Calculated properties

crystal; space group; method; average volume per atom [Å3/atom]; experiment
Sb4B3N3; P321; DFT (r2SCAN); 23; -
ScWN3; R3c, #161; DFT (r2SCAN); 12; -
epsilon-Hf3N2; -; DFT (r2SCAN); 14; -
CdAl; P4/nmm, #129; r2SCAN+rVV10; 19; -
LiZr2Zn3; P4332, #212; DFT (r2SCAN); 17; -
Sb(BF4)F4; Cmcm, #63; r2SCAN+rVV10; 13; -
BaLaCuTe3; Cmcm; DFT (r2SCAN); 34; BaLaCuTe3 (Pnma): volume 32.60 Å³/atom (diffraction)
Sc2W3N6; Cm, #8; DFT (r2SCAN); 11; -
MnIr4Ga3; Fd-3m, #227; DFT (r2SCAN); 14; -
Sc10Zr5Ru10Ag9Si; I4, #79; DFT (r2SCAN); 17; -
monoclinic bismuth scandate; -; DFT (r2SCAN); 14; BiScO3 (C2): volume 13.73 Å³/atom (diffraction)
PaIrSn; F-43m, #216; DFT (r2SCAN); 24; -
K3Sc3PoSe5; Cm, #8; DFT (r2SCAN); 28; -
Hf3GaC2; P-3m1, #164; DFT (r2SCAN); 15; -
CsSc3Te5; C2/m, #12; r2SCAN+rVV10; 33; -
MgP2; P41212, #92; DFT (r2SCAN); 23; -
MgZrN2; I41/amd; DFT (r2SCAN); 11; -
Cu3Si4O10(OH)2; C2/c; r2SCAN+U+rVV10; 11; -
InSnS2Cl; Pnma; r2SCAN+rVV10; 25; -
MgSbTe3; R3m, #160; DFT (r2SCAN); 30; -
Ni3Pd; Pmma, #51; DFT (r2SCAN); 12; -
NaInSiO3; Cc, #9; DFT (r2SCAN); 15; -
TaW6Ir; P4/nmm; DFT (r2SCAN); 16; -
CsYCdSe3; Cmcm; r2SCAN+rVV10; 31; volume 30.91 Å³/atom (153 K, diffraction)
Ta2W2Co2PbSn; Cmcm, #63; DFT (r2SCAN); 19; -
UZr2C3; Immm, #71; DFT (r2SCAN); 14; -
MgZnBe2Se4; Pc, #7; r2SCAN+rVV10; 20; -
barium hexafluorophosphate; P-4m2, #115; HSE06+D3; 15; -
Hf9GaGe4; I4/mcm, #140; DFT (r2SCAN); 19; -
EuSn22WO48; Cmm2, #35; DFT (r2SCAN); 12; -
cubic europium(II) fluoride; -; hybrid DFT (HSE06); 17; volume 16.23 Å³/atom (diffraction)
Zr15V2W31O128; R3, #146; DFT (r2SCAN); 18; -